Calculated properties

At the DFT (PBEsol) level, antifluorite sodium selenide shows a volume per atom of 26.0 Å³/atom. Experiment gives it a volume of 26.31 Å³/atom (diffraction).
According to DFT (PBE), hexagonal close-packed magnesium ((0001)-plane biaxial strain: -3%) has a volume per atom of 22.3 Å³/atom. In the lab, unstrained Mg (P63/mmc) shows a volume of 23.24 Å³/atom (diffraction).
According to PET-MAD-S 1.6 (machine-learned potential), rock-salt barium selenide ((001)-plane biaxial strain: -0.5%) has a volume per atom of 36.2 Å³/atom. In the lab, unstrained BaSe (Fm-3m) shows a volume of 35.94 Å³/atom (diffraction).
At the PET-OMAD-S (machine-learned potential) level, wurtzite magnesium telluride shows a volume per atom of 33.3 Å³/atom. When it is measured, the volume is 32.42 Å³/atom (diffraction).
At the DFT (PBEsol) level, trigonal C₂SiZr (P3m1) shows a volume per atom of 13.1 Å³/atom.
According to PET-OMat-S (machine-learned potential), B2AsSb (P-4m2) has a volume per atom of 16.2 Å³/atom.
According to TPSS, cubic sodium hexafluoroantimonate (NaSbF₆) (Fm-3m) has a volume per atom of 18.9 Å³/atom. Experimentally, it has a volume of 17.13 Å³/atom (diffraction).
At the DFT (PBE) level, trigonal Al₂AsP (P3m1) ((11-20)-plane biaxial strain: -1.2%) shows a volume per atom of 21.9 Å³/atom.